Calculations on Mg2HgZn2S5 (I-4m2) (on the lattice of Mg2HgZn2Se5) with r²SCAN yield a hole mass (harmonic mean over directions) of 0.609 m_e.

With MACE-MPA-0 (machine-learned potential), we obtain for Ru$_5$Ga$_3$ (Cmmm) an energy of formation of -0.10 eV per atom.

Calculations on InAl$_5$As$_3$P$_3$ (P3m1) with r2SCAN50 yield a computed smallest direct gap of 4.559 eV.

Calculations on In$_2$GaAlP$_4$ (R3m) ((0001) plane strained biaxially by -0.8%) with r²SCAN yield a lattice constant a of 3.981 Å, a lattice constant c of 39.70 Å, a density of 4.116 g/cm³, a mean distance to the nearest neighbour of 2.419 Å, a shortest distance from Al to its first shell of neighbours of 2.352 Å and a longest distance from Al to its first shell of neighbours of 2.413 Å.

With HSE12s, we obtain for VCo$_2$Pb (I4/mmm) (using the VCo$_2$Ge cell parameters) a density of states within about 0.2 eV of the Fermi level of 0.574 states/eV per atom, a spin polarisation near the Fermi level of -57.96 % and a largest spin moment on one atom of 1.814 μB.

With LDA, we obtain for O3-NaCoO2 (R-3m) a computed smallest direct gap of 0.841 eV.

With evGW0@PBEsol, we obtain for Cs$_2$CaZn$_2$S$_4$ (C2/m) a computed smallest direct gap of 4.036 eV.

Calculations on Ba3Sr2CaO6 (C2) with rigid-ion Morse (force field) yield a volume of 18.2 Å³ per atom.

Calculations on Pd$_5$Bi (Cmme) (ε_[100] = +1.5%, uniaxial) with PET-OMat-S (machine-learned potential) yield a volume of 16.9 Å³ per atom.

With rev-vdW-DF2, we obtain for carbon dioxide (P4$_2$/mnm) (under an applied pressure of 8 GPa) a volume of 10.3 Å³ per atom. Experimentally, CO2 (Pa-3) at ambient pressure has a volume of 14.82 Å³/atom (150 K, diffraction).

With r²SCAN, we obtain for NbTaCo3Ir (R3m) (remark: doubtful) a bulk modulus of 230 GPa.

With LDA, we obtain for Ca$_2$BiTaO$_6$ (C2/m) (remark: doubtful: it includes the strain energy of another functional's geometry) an energy of formation of -2.86 eV per atom.

With rMS-RPBEl, we obtain for Ta$_3$VMn$_4$Co$_8$ (Pm-3m) ((111) plane strained biaxially by +1.5%) a net moment of 1.51 μB per atom.

With MACE-MPA-0 (machine-learned potential), we obtain for Sn$_3$CGe$_2$ (P-4m2) an energy of formation of 0.37 eV per atom.

Calculations on TaMo3Te8 (Imm2) with r²SCAN yield a density of states within about 0.4 eV of the Fermi level of 0.345 states/eV per atom.

Calculations on C$_4$Cl$_3$CoO$_4$Ge (R3) with HSE06+D3 yield a computed smallest direct gap of 4.703 eV.

Calculations on InGa$_3$N$_3$Sb (P3m1) with PET-OMAD-S (machine-learned potential) yield an energy of formation of -0.13 eV per atom.

Calculations on TiNb$_6$Al (Amm2) with MACE-MPA-0 (machine-learned potential) yield a bulk modulus of 147 GPa.

With WC, we obtain for Y$_2$Pt$_3$Pd$_3$ (Pmmm) a density of states within about 0.2 eV of the Fermi level of 0.722 states/eV per atom.

With LDA, we obtain for Ge$_2$TeSe (P4/mmm) (ε_[110] = +0.5%, uniaxial) a volume of 23.1 Å³ per atom.

Calculations on La$_3$Cu$_2$O$_7$ (I4/mmm) with PBEsol yield an elastic constant C33 of 271.9 GPa, an elastic constant C44 of 71.67 GPa, a Poisson's ratio (Hill average) of 0.314, a longitudinal speed of sound in a polycrystal of 6.079 km/s, a transverse speed of sound in a polycrystal of 3.167 km/s and an elastic Debye temperature of 457.1 K.

Calculations on Nb2MoO8 (Cmm2) with PBEsol0 yield an onset of strong absorption (10 per μm) of 4.434 eV, a reflectance at 589 nm of 15.11 %, a refractive index at 589 nm of 2.272, an extinction coefficient at 589 nm of 0.000, a refractive index at 193 nm of 2.517 and an extinction coefficient at 193 nm of 1.511.

With r²SCAN, we obtain for keatite (silicon(IV) oxide) (remark: doubtful) a hole mass (harmonic mean over directions) of 3.156 m_e.

With PBEsol, we obtain for ScTi$_2$MnO$_6$ (R3) (remark: doubtful) a volume of 10.6 Å³ per atom.